{"compound": "YZr5Zn6", "space_group": "Immm", "system": "neutral Zn-on-Zr antisite (site 2 of 3), 24-atom cell", "method": "DFT (r2SCAN)", "average DOS within approximately ±0.4 eV of the Fermi level [states/eV per atom]": 0.601}
{"compound": "SbSe2", "system": "neutral Se vacancy in a sheet, 48-atom cell, Se-rich", "method": "DFT-PBEsol", "remark": "doubtful", "E_f [eV]": 0.1}
{"compound": "TaV₂WTe₈", "space_group": "Imm2", "method": "r²SCAN+rVV10", "average DOS within approximately ±0.4 eV of the Fermi level [states/eV per atom]": 0.412, "degree of spin polarisation around EF [%]": 20.79, "highest spin magnetic moment among all atomic sites [Bohr magnetons]": 1.311}
{"compound": "ordered Ga₀.₆₂₅Al₀.₃₇₅P₀.₃₇₅As₀.₆₂₅", "space_group": "P3m1", "system": "substitutional In on the Ga site (site 1 of 5), 1 out of 15", "method": "hybrid DFT (HSE06)", "calculated maximum bandgap in the neighbourhood of the Fermi energy [eV]": 1.758, "calculated energy gap between occupied and unoccupied states [eV]": 1.758}
{"compound": "Hf₃Ni₂Si₂Ge₂", "space_group": "Cm", "method": "DFT-PBEsol", "calculated band gap [eV]": 0.0}
{"compound": "MgPt2Si2", "space_group": "C2/m", "method": "r²SCAN-L", "remark": "doubtful: it includes the strain energy of another functional's geometry", "E_f [eV/atom]": -0.6}
{"compound": "Ba₂Au₂SnAs (112̄0)", "space_group": "P6̄m2", "system": "6.9 Å slab", "method": "hybrid DFT (HSE06)", "remark": "doubtful: it includes the strain energy of another functional's geometry", "surface energy [J m⁻²]": 0.7}
{"compound": "wurtzite-derived ZnSiN₂", "system": "substitutional Sb on the Si site, 1 out of 8", "method": "DFT (r2SCAN)", "calculated maximum bandgap in the neighbourhood of the Fermi energy [eV]": 2.100, "calculated energy gap between occupied and unoccupied states [eV]": 0.255}
{"compound": "CsScHgF₆", "space_group": "P312", "method": "hybrid DFT (HSE06)", "E_f [eV/atom]": -3.0}
{"compound": "WRh₂ (010)", "space_group": "Pnma", "system": "6.5 Å slab", "method": "DFT (r2SCAN)", "work function φ [eV]": 5.0}
{"compound": "cubic antiperovskite Sr₃SnO", "method": "DFT-PBEsol", "E_f [eV/atom]": -1.6}
{"compound": "CaPb₂SnTe₄", "space_group": "P2/m", "system": "neutral Te vacancy (next to 1 Ca, 3 Pb and 2 Sn), 32-atom supercell, elemental reference states", "method": "N12", "remark": "doubtful: it includes the strain energy of another functional's geometry", "E_f [eV]": 2.0}
{"compound": "TlCdSb (010)", "space_group": "Pnma", "system": "7.4 Å slab", "method": "rMS-RPBEl", "remark": "doubtful: it includes the strain energy of another functional's geometry", "surface energy [J m⁻²]": 0.2}
{"compound": "LaO₂ (010)", "space_group": "C2/m", "system": "6.1 Å slab", "method": "DFT-PBEsol", "surface energy [J m⁻²]": 1.0}
{"compound": "ordered Si₀.₇₅Ge₀.₂₅S", "space_group": "C2", "method": "EV93", "electron effective mass [m₀]": 0.30}
{"compound": "La₃Pt₂In₃", "space_group": "P6̄2m", "system": "neutral La vacancy, 24-atom supercell, elemental reference states", "method": "DFT (r2SCAN)", "E_f [eV]": 3.6}
{"compound": "Cu₄Zn₃", "space_group": "I4/mmm", "system": "neutral Cu-on-Zn antisite defect (next to 10 Cu and 4 Zn), 35-site supercell, μ_Zn at the Zn-rich limit", "method": "rMS-RPBEl", "remark": "doubtful: it includes the strain energy of another functional's geometry", "E_f [eV]": 0.4}
{"compound": "CaCu₂Pd₂Zn₂", "space_group": "Imm2", "method": "DFT-PBEsol", "atomic volume [Å3/atom]": 15}
{"compound": "ordered MoS₀.₅SeTe₀.₅", "space_group": "P3m1", "system": "neutral Te vacancy, 24-atom supercell", "method": "r²SCAN+SOC", "calculated maximum bandgap in the neighbourhood of the Fermi energy [eV]": 0.452, "calculated energy gap between occupied and unoccupied states [eV]": 0.452}
{"compound": "Y4BSe3", "space_group": "Cmmm", "method": "DFT-PBEsol", "average DOS within approximately ±0.4 eV of the Fermi level [states/eV per atom]": 0.303, "modulus of rigidity (Hill average) [GPa]": 54.41, "Hill Young's modulus EH [GPa]": 134.1, "Poisson's ratio νH in the Hill approximation": 0.232, "aggregate compressional wave velocity VP [km/s]": 5.252, "polycrystalline shear wave velocity [km/s]": 3.103}
{"compound": "ε-FeSi-type NiSi", "method": "DFT-PBEsol", "atomic volume [Å3/atom]": 11, "experiment": "NiSi (Pnma): volume = 12.10 Å³/atom (diffraction)"}
{"compound": "B₃N₂As", "space_group": "R32", "method": "rVV10", "average DOS within approximately ±0.4 eV of the Fermi level [states/eV per atom]": 0.006, "modulus of rigidity (Hill average) [GPa]": 35.61, "Hill Young's modulus EH [GPa]": 88.53, "single-crystal elastic constant C11 [GPa]": 316.4, "single-crystal elastic constant C12 [GPa]": 43.18, "single-crystal elastic constant C13 [GPa]": 8.95}
{"compound": "ScGa4Al3N8", "space_group": "Cm", "system": "Si substituting for Ga (site 4 of 4), 1 in 8", "method": "DFT (r2SCAN)", "calculated maximum bandgap in the neighbourhood of the Fermi energy [eV]": 2.992, "calculated energy gap between occupied and unoccupied states [eV]": 0.000}
{"compound": "Ir₂RhCoAl₄", "space_group": "R3̄m", "system": "substitutional Ge on the Al site (next to 6 Al, 3 Co, 4 Ir and 1 Rh), 1 out of 16", "method": "DFT-PBEsol", "remark": "doubtful", "total magnetization of the cell [Bohr magnetons]": 1.105}